Formula; Space group; System; Functional; V/N [Å3/atom]; measured
Si5GeN8; Pm; -; PET-OMAD-S (machine-learned potential); 10.8; -
Pb2HfTiO6; I4mm; under 2.5 GPa; r2SCAN meta-GGA; 13.1; -
HfZrO4; P-4m2; -; DFT (PBEsol); 11.0; -
hexagonal NiSe; P63/mmc; -; DFT (PBEsol); 14.8; volume 15.51 Å³/atom (diffraction)
Mg4TiSnO8; F-43m; -; DFT (PBEsol); 10.9; -
Mg2CdIn2SiO8; Cm; +0.8% biaxial strain in the (001) plane; r2SCAN meta-GGA; 12.0; -
GaSc5N6; P-6m2; -; DFT (PBEsol); 12.9; -
quartz-type boron arsenate; P3_121; -; DFT (PBE); 10.9; volume 10.25 Å³/atom (diffraction)
ZrSi2O6; C222; under biaxial strain of +3% in the (010) plane; DFT (PBE); 17.8; -
W5Mo2C7; Cm; uniaxially strained by +2.4% along [001]; PET-OMAD-S (machine-learned potential); 10.4; -
wurtzite AlP; P63mc; at 2 GPa; MACE-MPA-0 (machine-learned potential); 20.4; -
Ta4Nb4SiCN4; C222; under biaxial strain of -1.5% in the (001) plane; PET-MAD-S 1.6 (machine-learned potential); 12.9; -